elpasolite Cs2NaBiF6 [Fm-3m] by DFT-HSE06 → calculated E_g 6.46 eV
monoclinic CaMoN3 [C2/m] by DFT-HSE06 → calculated E_g 1.75 eV
monoclinic Ru2Sb3P [Pm] by DFT-r2SCAN → calculated E_g 0.05 eV
triclinic RbFe2AuCl8 [P-1] by r2SCAN+U+rVV10 → calculated E_g 1.83 eV
triclinic IrP3O9 [P-1] by DFT-HSE06 → calculated E_g 4.24 eV
triclinic Ba2Cu3F12 [P-1] by DFT-HSE06 → calculated E_g 0.65 eV
cubic Nb3In [Pm-3n] by DFT-r2SCAN → calculated E_g 0.00 eV [measured: band gap = 0 eV (a metal, no gap)]
Rb2CePd3F12 [R-3m] by DFT-HSE06 → calculated E_g 3.16 eV
Ba4H4ICl3 [P4mm] by DFT-HSE06 → calculated E_g 4.14 eV
monoclinic Cs3In3(PO4)4 [C2/c] by DFT-HSE06 → calculated E_g 5.19 eV
monoclinic Ag2CO3 by GW (G₀W₀@r2SCAN) → calculated E_g 2.24 eV [measured: optical gap = 2.36 eV (from a Tauc plot for an indirect gap, at an unstated temperature, by diffuse reflectance, on a powder)]
Mn2TiS4 [Cm] by DFT-HSE06 → calculated E_g 0.51 eV
monoclinic Na2Zn3GeP4 [Cm] by DFT-HSE06 → calculated E_g 0.20 eV
C14H15ClN2O [P-1] by DFT-HSE06 → calculated E_g 2.86 eV
monoclinic La2IrPd [P2_1/m] by DFT-r2SCAN → calculated E_g 0.00 eV
trigonal LaMgZn2Ga2 [P-3m1] by DFT-r2SCAN → calculated E_g 0.00 eV
monoclinic C7H4BrN3O2 [P2_1/c] by DFT-HSE06 → calculated E_g 2.56 eV
orthorhombic Ba6In2Sn [Immm] by DFT-r2SCAN → calculated E_g 0.00 eV
hexagonal SnVSe2 [P-6m2] by DFT-HSE06 → calculated E_g 0.00 eV
α-ThCl4 by DFT-HSE06 → calculated E_g 5.40 eV
orthorhombic Ca6TeS4 [Cmcm] by DFT-HSE06 → calculated E_g 0.00 eV
rhombohedral RbKB2Br8 [R-3] by DFT-HSE06 → calculated E_g 5.91 eV
monoclinic Y4PdSeS2 [P2/m] by DFT-HSE06 → calculated E_g 0.00 eV
Cs3TlU2Te6 [C2/m] by DFT-HSE06 → calculated E_g 1.40 eV